Calculations on Hf1 O2 (C2/m, No. 12) with r2SCAN meta-GGA yield a ΔH_f of -3.85 eV/atom. In experiments on Hf1 O2 (monoclinic, P21/c), the formation enthalpy is -1144.7 kJ/mol (298 K).
With PET-OMAD-S (machine-learned potential), we obtain for an I1 Li1(110) slab (Fm-3m, No. 225) (8.5 Å thick) an E_surf of 0.20 J/m2.
Calculations on an Al2 Ga1 N1 P2(11-20) slab (P3m1, No. 156) (5.5 Å thick) with GGA-PBEsol yield an electron affinity of 4.75 eV.
Calculations on Al2 Nb1 Ru4 Ti1 (R-3m, No. 166) with GGA-PBE yield a near-Fermi-level density of states (DOS, window half-width ≈ 0.2 eV) of 0.544 states/eV per atom.
With GGA-PBE, we obtain for the (100) surface of HfTiSi2 (Pmn21) (3.7 Å film) a near-Fermi-level density of states (DOS, window half-width ≈ 0.2 eV) of 0.722 states/eV per atom.
Calculations on Na1 O1 (P-62m, No. 189) with MACE-MPA-0+D3(BJ) (machine-learned potential) yield a ΔH_f of -1.31 eV/atom. Experiment gives Na1 O1 (P-62m) a formation enthalpy of -510.9 kJ/mol for Na2O2 (298 K).
With DFT-LDA, we obtain for Au substituting for Pd in PdAs2 (C2/c) (1 in 18) a lattice constant a of 6.937 angstrom, a lattice parameter b of 6.178 angstrom, a unit cell dimension c of 6.163 angstrom, a mean distance between the dopant and its 4 nearest neighbours of 2.478 angstrom and a volume change per atom of 0.373 %.
Calculations on ordered ScAl0.75Ga0.25O3 (R3, No. 146) with SevenNet-l3i5 (machine-learned potential) yield a V/N of 10.5 Å³ per atom.
Calculations on the Zn_{Ga}^0 defect in Ga1 In1 O4 Zn1 (R3m, No. 160) (simulation box of 28 atoms) with DFT-LDA (remark: doubtful) yield a total spin magnetic moment of the cell of 0.912 μB.
Calculations on a B1 Cu2 Ga1 S4(100) slab (I-4, No. 82) (12.7 Å thick) with PBE+D3(BJ) yield an electron affinity of 4.24 eV.
Calculations on a Pb1 Sr1 Te2(11-20) slab (R-3m, No. 166) (4.7 Å thick) with HSE06@PBE yield an E_vac − E_VBM of 5.25 eV.
Calculations on the V_{Fe}^0 defect (site 3 of 3) in Fe7 Ru1 (P-6m2, No. 187) (24-atom cell, Ru-rich growth conditions) with GGA-PBEsol (remark: doubtful) yield a ΔE_f of 2.77 eV.
With GGA-PBEsol, we obtain for A15 Mo3Ga (Pm-3n) a near-Fermi-level density of states (DOS, window half-width ≈ 0.4 eV) of 0.443 states/eV per atom.
With r2SCAN meta-GGA, we obtain for a γ-MoC(11-20) slab (P-6m2, No. 187) (8.7 Å thick) an E_surf of 3.58 J/m2.
Calculations on Mo10 Ta1 W1 (I4/mmm, No. 139) with GGA-PBEsol yield a ΔH_f of -0.05 eV/atom.
Calculations on an ordered Hf0.5Ti0.5NbC2(010) slab (C2/m, No. 12) (4.7 Å thick) with r2SCAN meta-GGA yield a near-Fermi-level density of states (DOS, window half-width ≈ 0.2 eV) of 0.500 states/eV per atom.
With GGA-PBEsol, we obtain for Mg2ZnIn (Imm2) (remark: doubtful: it includes the strain energy of another functional's geometry) an energy of mixing ΔE_mix (reference states: MgIn and MgZn, both in space group P-6m2) of 7.150 meV atom⁻¹.
With DFT-LDA, we obtain for the V_{Ge}^0 defect (site 2 of 4) in ordered Si0.375Ge0.625 (Pmm2, No. 25) (in-plane biaxial strain of +0.75%, (100) orientation (pseudocubic {110}), 32-atom simulation cell) a calculated occupied-unoccupied gap of 0.000 eV.
With r2SCAN meta-GGA, we obtain for the As_{i}^0 defect in As1 Ga2 N1 (P3m1, No. 156) (36-atom host supercell, chemical potentials taken from the elemental phases) (remark: doubtful: it includes the strain energy of another functional's geometry) a ΔE_f of 1.27 eV.
Calculations on GaAl3P3As (Cm) (under -1% of biaxial strain in the (001) plane (on the ordered crystal's own axes)) with HSE06 hybrid DFT yield a calculated widest gap in the density of states around E_F of 2.031 eV and a calculated occupied-unoccupied gap of 2.031 eV.
Calculations on a C1 N1 Ti1 W1(11-20) slab (P3m1, No. 156) (5.7 Å thick) with DFT-LDA yield an E_surf of 3.58 J/m2.
With GGA-PBEsol, we obtain for the Ga_{Si} defect (next to 4 Si) in ordered Si0.5Ge0.5 (P-3m1, No. 164) (doped at 1 in 16, biaxially strained by -1.2% in the (0001) plane) (remark: doubtful) a mean distance between the dopant and its 4 nearest neighbours of 2.393 angstrom.
With LAK, we obtain for ordered Ga0.8Al0.2P0.2As0.8 (Imm2, No. 44) (remark: doubtful: it includes the strain energy of another functional's geometry) a ΔH_f of -0.52 eV/atom.
Calculations on the Sb_{Si} defect (site 1 of 2) in C1 Ge3 Si2 (P3m1, No. 156) (1/8 substitution) with GGA-PBE yield a near-Fermi-level density of states (DOS, window half-width ≈ 0.4 eV) of 0.165 states/eV per atom.
With HSE03, we obtain for ordered ScAl0.5Ga0.5O3 (R3, No. 146) a calculated VBM–CBM gap of 5.93 eV.
Calculations on a B1 ZrC(110) slab (11.6 Å thick) with GGA-PBE yield a calculated VBM–CBM gap of 0.00 eV.
With r2SCAN meta-GGA, we obtain for zinc-blende InSb (F-43m) a V/N of 35.2 Å³ per atom. When it is measured, the volume is 34.12 Å³/atom (diffraction).
With HSE06 hybrid DFT, we obtain for ordered K0.5Rb0.5Au (Fm-3m, No. 225) a calculated minimum direct energy gap of 1.846 eV.
Calculations on the V_{Ag}^0 defect in cuprite-type Ag2O (simulation box of 24 atoms) with PBE+D4 yield a calculated widest gap in the density of states around E_F of 0.207 eV and a calculated occupied-unoccupied gap of 0.000 eV. In experiments on undoped Ag2O (Pn-3m), the band gap is 1.2 eV (approximate value).
With CHGNet 0.3.0+D3(BJ) (machine-learned potential), we obtain for HfZrW2O10 (P1) a K_0 of 93 GPa.
Calculations on ordered ZnSe0.5Te0.5 (P3m1, No. 156) with GGA-PBE yield a lattice constant a of 4.212 angstrom, a unit cell dimension c of 6.916 angstrom, a crystal density of 5.273 g/cm3, an average nearest-neighbor distance ⟨d_NN⟩ of 2.536 angstrom and a shortest nearest-neighbor distance of 2.486 angstrom.
Calculations on the Y_{Li} defect (site 1 of 2) in Sm-type Li (1/48 substitution) with GGA-PBEsol yield an energy of substitution of 0.95 eV.